{"compound": "AlGa3N4", "space_group": "No. 156", "method": "PBEsol0", "calculated largest energy gap near the Fermi level [eV]": 4.338, "calculated highest occupied to lowest unoccupied eigenvalue gap [eV]": 4.338, "lab value": "AlGa3N4 (alloy, P63mc): band gap 3.95 eV (film, 106 nm, 300 K, spectroscopic ellipsometry)"}
{"compound": "GaAl3P3As", "space_group": "No. 25", "method": "DFT (LDA)", "calculated largest energy gap near the Fermi level [eV]": 1.393, "calculated highest occupied to lowest unoccupied eigenvalue gap [eV]": 1.393}
{"compound": "Cd4ZnS3Se2", "space_group": "No. 160", "method": "WC", "calculated largest energy gap near the Fermi level [eV]": 0.614, "calculated highest occupied to lowest unoccupied eigenvalue gap [eV]": 0.614}
{"compound": "Sc2ZnGeO6", "space_group": "No. 146", "system": "F substitutional on O (4-fold site), F doping level: 2.38%", "method": "DFT-PBE", "calculated largest energy gap near the Fermi level [eV]": 2.943, "calculated highest occupied to lowest unoccupied eigenvalue gap [eV]": 0.000}
{"compound": "hafnium titanate", "space_group": "No. 51", "system": "Pd substitutional on Ti, sublattice concentration 1/4", "method": "DFT-PBE", "calculated largest energy gap near the Fermi level [eV]": 1.037, "calculated highest occupied to lowest unoccupied eigenvalue gap [eV]": 1.037, "lab value": "HfTiO4 (orthorhombic, Pbcn): optical gap 3.42 eV (film, annealed, indirect allowed transition, XPS Hf:Ti 0.38:0.62, optical absorption)"}
{"compound": "HCdOCl", "space_group": "P63mc", "method": "hybrid DFT (HSE06)", "calculated largest energy gap near the Fermi level [eV]": 4.039, "calculated highest occupied to lowest unoccupied eigenvalue gap [eV]": 4.039}
{"compound": "In5GaS6", "system": "Zn substitutional on In (site 2 of 3) in a sheet, sublattice concentration 1/15", "method": "DFT-PBEsol", "calculated largest energy gap near the Fermi level [eV]": 1.507, "calculated highest occupied to lowest unoccupied eigenvalue gap [eV]": 0.000}
{"compound": "KAuS", "space_group": "No. 63", "method": "HSE06@PBE", "calculated largest energy gap near the Fermi level [eV]": 2.951, "calculated highest occupied to lowest unoccupied eigenvalue gap [eV]": 2.951}
{"compound": "Al2PAs", "space_group": "No. 8", "method": "DFT-PBEsol", "calculated largest energy gap near the Fermi level [eV]": 1.298, "calculated highest occupied to lowest unoccupied eigenvalue gap [eV]": 1.298}
{"compound": "HfSn3S8", "space_group": "No. 166", "system": "Sb substitutional on Sn, sublattice concentration 1/6", "method": "DFT (r2SCAN)", "calculated largest energy gap near the Fermi level [eV]": 0.210, "calculated highest occupied to lowest unoccupied eigenvalue gap [eV]": 0.000}
{"compound": "Al2SeS", "space_group": "No. 187", "method": "LAK", "calculated largest energy gap near the Fermi level [eV]": 1.825, "calculated highest occupied to lowest unoccupied eigenvalue gap [eV]": 1.825}
{"compound": "gallium(II) selenide", "system": "As substitutional on Se in a sheet, sublattice concentration 1/18", "method": "HSE06@PBE", "calculated largest energy gap near the Fermi level [eV]": 1.649, "calculated highest occupied to lowest unoccupied eigenvalue gap [eV]": 0.649, "total spin moment per cell [μB]": 1, "maximum local spin moment [μB]": 0.179}